DFT results

hexagonal diamond Si by PBEsol => atomic volume 20.1 Å^3/atom; vs measured: Si (Fd-3m): volume 20.02 Å³/atom (298 K, diffraction)
ordered GaP0.5Sb0.5 (P-4m2, No. 115), +1.5% (001) biaxial strain, out-of-plane dimension fixed by PBE+D4 => strain energy 4.856 meV atom⁻¹, mean biaxial stress (tension positive) 2.027 GPa
LiCuCl2 (Pmn21, No. 31) by PBE (remark: doubtful: it includes the strain energy of another functional's geometry) => E_form -1.13 eV/atom
Ti2CN (P4/mmm, No. 123), +0.8% [100] uniaxial strain by GFN1-xTB (tight binding) => strain energy 0.657 meV atom⁻¹, uniaxial stress (tension positive) 2.527 GPa
ordered Hf0.4Zr0.6O2 (R-3m, No. 166), +3% (11-20) biaxial strain, out-of-plane dimension fixed by PBE => electron effective mass 0.99 m_0
YAuS2O8 (Amm2, No. 38) by LDA => calculated smallest direct gap 2.623 eV
SbAlSe2Te, sheet by PBEsol (remark: doubtful) => conduction band minimum below the vacuum level 4.31 eV
CdNiCl4 (C2/m, No. 12), +2.4% [010] uniaxial strain by rVV10 => unit cell dimension a 11.52 Å, lattice parameter b 3.758 Å, unit cell dimension c 6.443 Å, theoretical density 3.807 g/cm3, mean nearest-neighbor separation 2.480 Å, minimum first-shell distance around Cl 2.419 Å
ordered Ba0.5Sr0.5ZrO3 (Amm2, No. 38) by PBEsol => calculated smallest direct gap 3.505 eV
ordered Sn0.2Si0.8C (P3m1, No. 156), -3.6% (0001) biaxial strain, out-of-plane dimension fixed by WC => calculated band gap 0.16 eV
Pb2TiRuO6 (P4/mmm, No. 123) by MACE-MPA-0 (machine-learned potential) => atomic volume 12.7 Å^3/atom
delta2-MoN, under +6.75% shear between [1-100] and [11-20] by PW91 => electronic density of states near the Fermi level (within about 0.2 eV) 0.516 states/eV per atom, Fermi-surface average of v_F 6.495 10⁵ m/s, strain energy 28.07 meV atom⁻¹, shear stress component 12.65 GPa
RhCo (P-3m1, No. 164) by SevenNet-0 (machine-learned potential) => E_form 0.07 eV/atom
Ir3Rh (C2/m, No. 12), under +1.12% shear between [100] and [010] by r2SCAN => calculated band gap 0.00 eV
NaTlTe2 (I-4m2, No. 119) by r2SCAN => theoretical density 6.219 g/cm3, mean nearest-neighbor separation 3.201 Å, unit cell dimension a 3.574 Å, unit cell dimension c 20.17 Å, average of the 4 shortest interatomic distances from the Na site 3.076 Å
ZrSi4C5 (R3m, No. 160) by PET-OMAD-S (machine-learned potential) (remark: without LO-TO splitting) => ω_max(Γ) 880 cm-1
Ga2AlPAs2 (P3m1, No. 156), +2.4% [0001] uniaxial strain by PW91 => calculated band gap 0.63 eV
TaNbSe5 (I4mm, No. 107) by PBE => atomic volume 40.1 Å^3/atom
ZrAl3 (Pm-3m), on the lattice of RhAl3 by PBE => calculated band gap 0.00 eV; vs measured: unstrained ZrAl3 (tetragonal, I4/mmm): band gap 0 eV (a metal, no gap)
BaSr2Zr3O9 (Cmmm) by rigid-ion Morse (force field) => compression modulus 181 GPa
In2Ga2As3Sb (Cm), -4.5% biaxial strain in the (001) plane by PBEsol => strain energy 34.28 meV atom⁻¹, mean biaxial stress (tension positive) -4.513 GPa
ordered Cs0.5Rb0.5BiF4 (P2/m, No. 10), -0.5% (010) biaxial strain by PBEsol => atomic volume 18.8 Å^3/atom
GeSi5C5Sn (Pm), +2% biaxial strain in the (001) plane, other dimensions held by PBEsol => electronic density of states near the Fermi level (within about 0.4 eV) 0.107 states/eV per atom, strain energy 11.41 meV atom⁻¹, mean biaxial stress (tension positive) 7.169 GPa
ordered Ta0.5Nb0.5C (P-6, No. 174) by PBEsol => E_form -0.11 eV/atom